Computed values

We ran Meep, on r2SCAN on ordered Sr₀.₂₅Ca₀.₇₅Sb [P6̄2m] and found that its wire-grid extinction ratio at 365 nm is 22.0 dB and its wire-grid transmittance at 365 nm is 68 %.

We ran DFT-HSE06 on Ba₄Bi₂O₁₂SbY [P4/mmm] and found that its calculated band gap is 1.74 eV.

When a (102̄)-oriented surface of lead molybdenum oxide Pb₃MoO₆ [P2₁/m] is calculated with DFT-r2SCAN, the surface energy is 0.29 J/m2.

We ran r2SCAN+rVV10 on the thallium yttrium telluride TlYTe₄ [P4/nbm] and found that its net moment is 0.00 μB/atom.

When C₃P₄Sc₈ [R3̄m] is calculated with DFT-r2SCAN, the energy of formation is -1.03 eV/atom.

We ran DFT-PBEsol on the rhodium silicide RhSi₂ [Fm3̄m] and found that its density is 5.90 g/cm³, its energy above competing phases is 46 meV/atom and its states at Fermi level is 0.32 per eV per atom.

When BaP₂O₆ (barium metaphosphate) [P3̄1m] is calculated with DFT-r2SCAN, the density is 4.62 g/cm³ and the cohesive energy is 5.35 eV/atom. When BaP2O6 (amorphous) is measured, the density is 3.66 g/cm³ (melt-quenched glass).

When ZnCr₂O₄ (zinc chromite) [Fd3̄m] (temperature: 300) is calculated with Boltzmann equation in PET-OMat, on a structure that the potential relaxed and DFT didn't, the share of the lattice thermal conductivity that is tunnelling between modes at 300 K by the Boltzmann equation in a learned potential is 1.68 %, the share of the heat-carrying phonons' scattering that is by four-phonon collisions at 300 K by the Boltzmann equation in a learned potential is 5.0 %, the free path beyond which half of the heat is carried at 300 K by the Boltzmann equation in a learned potential is 165.7 nm, the lattice thermal conductivity along a at 300 K by the Boltzmann equation in a learned potential is 36.64 W/(m K), the lattice thermal conductivity along b at 300 K by the Boltzmann equation in a learned potential is 36.64 W/(m K) and the lattice thermal conductivity along c at 300 K by the Boltzmann equation in a learned potential is 36.64 W/(m K).

When a (010)-oriented AsReSe surface [Pmn2₁] is calculated with r2SCAN+rVV10, the work function is 5.23 eV.

We ran DFT-HSE06 on Ba₃MgS₃Te₂ [P2₁] and found that its calculated band gap is 1.35 eV.

We ran DFT-HSE06 on MgSc2S4 [Fd-3m] and found that its calculated band gap is 2.61 eV. In the lab, it shows a band gap of 3.0 eV (powder, 300 K, optical).

When RhPt intermetallic [P2/m] is calculated with DFT-PBEsol, the energy of formation is 0.02 eV/atom.